Crystal  Symmetry  System  Functional  Remark  Result  measured
intermetallic LiHfRhPb  No. 216  -  GGA-PBEsol  -  mh* (harmonic average over directions) 0.560 m₀; Voigt–Reuss–Hill shear modulus 59.23 GPa; VRH Young's modulus 154.4 GPa; elastic stiffness coefficient c11 180.6 GPa; elastic stiffness coefficient c12 105.7 GPa  -
1T-niobium ditelluride  No. 164  +2.25% uniaxial strain parallel to [11-20]  optB86b-vdW  -  volume 27 Å³ per atom  unstrained NbTe2 (C2/m): volume 26.20 Å³/atom (diffraction)
Li2PbGeSe4  I-42m  -  rev-vdW-DF2  doubtful  effective mass of electrons 0.36 m₀  -
rhodium copper telluride (RhCuTe4)  No. 10  at p = 4 GPa  r²SCAN+SOC  -  N(E) within ~0.2 eV of EF 0.391 states/eV per atom  -
Sc2ZnSi2  P4/mbm  -  DFT-LDA  -  theoretical energy gap 0.0 eV  -
intermetallic Rh3Zn  No. 47  -  r²SCAN+SOC  -  N(E) within ~0.2 eV of EF 1.055 states/eV per atom; average Fermi velocity 2.877 10⁵ m/s  -
In3Al2P3As2  No. 160  at p = 3 GPa  GFN1-xTB (tight binding)  without LO-TO splitting  highest Γ-point phonon frequency 426 cm-1  -
Fr2CdH4  I4/mmm  on the lattice of Fr2MgH4  HSE06 hybrid DFT  -  theoretical minimum direct band gap 2.750 eV  -